Computed values

## AuCaSrSi₃ (Fmmm), neutral Sr on the Ca site, 24-atom host supercell, chemical potentials taken from the elemental phases
DFT-r2SCAN results
defect formation energy: 0.0 eV

## CoRhLaAs₂ (P4/nmm), Ga atom occupying an As lattice site (5-fold site), x_Ga = 12.5%
DFT-r2SCAN results
density of states within about 0.4 eV of the Fermi level: 0.503 states/eV per atom

## InSbO₃, 2D form
DFT-PBEsol results
ionization energy: 5.5 eV

## Sr2ZnGa2 (C2/m)
DFT-PBEsol results
shortest distance between two atoms: 2.535 Å

## Co₃Fe₁₃ (P4/mmm)
DFT-r2SCAN results
net moment: 2.5 μB/atom

## IrCr (Pmma), (100) facet, thickness t = 6.3 Å
rMS-RPBEl results
remark: doubtful
density of states within about 0.2 eV of the Fermi level: 1.022 states/eV per atom
spin polarisation near the Fermi level: 1.77 %
largest spin moment on one atom: 2.252 μB

## NiCu2Si (I-4m2), (100) surface, 9.0 Å film
DFT-HSE06 results
calculated band gap: 0.0 eV

## PdIrNb₂ (P4/mmm), (110) facet, thickness t = 4.0 Å
DFT (LDA) results
remark: doubtful: it includes the strain energy of another functional's geometry
surface energy: 2.9 J/m2

## TiPd3Zn2 (P4/mmm), neutral Ti-on-Zn antisite, 24-atom cell
DFT-PBEsol results
density of states within about 0.4 eV of the Fermi level: 0.635 states/eV per atom
spin polarisation near the Fermi level: 1.13 %
net spin moment of the cell: 1.29 μB
largest spin moment on one atom: 0.303 μB

## Ga₂ZnY (P4/mmm), neutral Zn on the Y site, 32-atom host supercell, chemical potentials taken from the elemental phases
DFT-PBEsol results
defect formation energy: 3.2 eV

## Ta6Co7 (R-3m)
DFT-PBEsol results
volume: 13 Å³/atom

## Al₃NiPt₂ (R3m)
AM05 results
density of states within about 0.4 eV of the Fermi level: 0.517 states/eV per atom

## WSTe (Pmma), 2D form, 3L
HSE06+D3 results
calculated band gap: 1.5 eV

## Fe3Sn2Ge (P6/mmm), In substituting for Ge, 1 in 6
revTPSS results
remark: not the ground state; doubtful
net spin moment of the cell: 37.97 μB

## ordered ZnS₀.₃₇₅Se₀.₆₂₅ (R3m), neutral Se vacancy (site 4 of 5), 48-atom host supercell, chemical potentials taken from the elemental phases
DFT-HSE06 results
defect formation energy: 3.8 eV

## Zn₈LaCa₃ (P3), neutral Zn vacancy (site 1 of 4), 36-atom host supercell, chemical potentials taken from the elemental phases
DFT-r2SCAN results
defect formation energy: 1.6 eV

## Mg2LaSnGe (I4mm)
PET-MAD-S 1.6 (machine-learned potential) results
bulk modulus: 62 GPa

## Ni₃Fe₂Mn (P4/mmm)
DFT-PBEsol results
volume: 11 Å³/atom

## Cd2ZrScBi2 (P-4m2)
MACE-MPA-0 (machine-learned potential) results
volume: 26 Å³/atom

## SnGeSi₄ (I-4m2), neutral Ge on the Sn site, 30-atom host supercell, chemical potentials taken from the elemental phases
PET-MAD-S 1.6 (machine-learned potential) results
defect formation energy: -0.4 eV

## L21 AlCo₂Mn, Bi atom occupying a Mn lattice site, 1 in every 8 substituted
MACE-MPA-0 (machine-learned potential) results
substitution energy: 2.6 eV

## PdIr₂Y₄ (R-3m), (10-11) facet, thickness t = 8.2 Å
r²SCAN+D3(BJ)-ATM results
work function: 2.7 eV

## CdNaSbS₃ (C2/c), neutral S vacancy (6-fold site), 24-atom host supercell
DFT-r2SCAN results
largest shift of a host atom: 0.641 Å

## WN (Pm-3m)
DFT-HSE06 results
calculated band gap: 0.0 eV

## BiCaO₂Cl (P2₁/m), (001) facet, thickness t = 14.9 Å
DFT-r2SCAN results
calculated smallest direct gap: 4.300 eV

## Zr₂TiHf₅O₂ (I4/mmm)
MACE-MPA-0 (machine-learned potential) results
transverse speed of sound in a polycrystal: 2.168 km/s
elastic Debye temperature: 277.6 K

## RuV₁₂Ge₃ (Pmmm), neutral vanadium vacancy (site 3 of 5), 32-atom host supercell
DFT-r2SCAN results
mean outward shift of the defect site's first shell of neighbours: -0.024 Å
largest shift of a host atom: 0.154 Å

## TiNi2Ga (P4/mmm)
DFT-PBEsol results
energy of formation: -0.5 eV/atom
lab value: TiNi2Ga (Fm-3m): formation enthalpy = -170 kJ/mol (give or take 0.023, by high-temperature direct reaction calorimetry)

## AlCuCoRu (F-43m), Ag atom occupying a Ru lattice site, 1 in every 8 substituted
OFR2 results
remark: doubtful: it includes the strain energy of another functional's geometry
substitution energy: 0.2 eV

## In3Ga3SSe5, sheet
DFT-HSE06 results
calculated widest gap near the Fermi level: 2.372 eV
calculated gap between filled and empty levels: 2.372 eV

## CdAgNaSe₂ (P3m1), (11-20) facet, thickness t = 8.7 Å
PET-MAD-S 1.6 (machine-learned potential) results
surface energy: 0.4 J/m2

## monoclinic TaTe₂ (C2/m), As atom occupying a Te lattice site (site 2 of 3), 1 in every 18 substituted
SOGGA results
remark: doubtful: the cells may differ in a second way, such as a distortion that only some of them made, so their differences needn't come from the stated change
density of states within about 0.4 eV of the Fermi level: 0.399 states/eV per atom